Calculated properties

compound; space group; case; method; remark; result; measured
rhombohedral ScBiSe2Te; R3m; -; DFT (PBE); doubtful; electron effective mass 0.63 m0; -
monoclinic MgZnSiO4; C2/m; -3% uniaxial strain along [010], other dimensions held; CHGNet 0.3.0 (machine-learned potential); -; "strain energy per atom 4.857 meV atom⁻¹; uniaxial tensile stress (negative in compression) -5.128 GPa"; -
orthorhombic ScPb2TaO6; Amm2; -0.5% uniaxial strain along [001]; DFT (PBEsol); -; volume per atom 13.6 Å^3/atom; -
BaNb4V2O16; Amm2; -; r2SCAN meta-GGA; -; magnetization M 0.00 μB per atom; -
orthorhombic RbVFeO6; Imma; -; PET-OMat-S (machine-learned potential); -; softest optical mode frequency at q = 0 (negative if unstable) -215.0 cm-1; -
rhombohedral Al4HfZrC5; R3m; at 3 GPa; DFT-LDA; -; "lattice parameter along the a axis 3.287 Å; c 40.29 Å; theoretical density 5.782 g/cm3; mean nearest-neighbour (NN) spacing 2.058 Å; minimum first-shell distance around Al 1.919 Å; maximum distance from Al to its first-shell neighbors 2.148 Å"; -
orthorhombic Cu2NiSn; Cmcm; +0.5% biaxial strain in the (001) plane; DFT (PBE); -; "maximum distance from Ni to its first-shell neighbors 2.893 Å; strain perpendicular to the (001) plane -0.457 %"; -
3R-MoSSe; R3m; -; r2SCAN+rVV10; -; computed energy band gap 0.75 eV; MoSSe (P3m1): optical gap 1.68 eV (film, 1 layer, photoluminescence)
t-zirconium(IV) oxide; -; -; r2SCAN meta-GGA; doubtful: two programs disagree under PBEsol; c 5.228 Å; a = 3.601, c = 5.179 Å (tetragonal)
rhombohedral LiBiSn2O6; R3; at 8 GPa; DFT (PBE); -; electron effective mass 0.91 m0; -
tetragonal Sn3CGe2; I-4m2; -; DFT (PBE); -; volume per atom 24.8 Å^3/atom; -
monoclinic NaLiBi2Hf4O12; Pm; -; DFT (PBEsol); -; volume per atom 12.7 Å^3/atom; -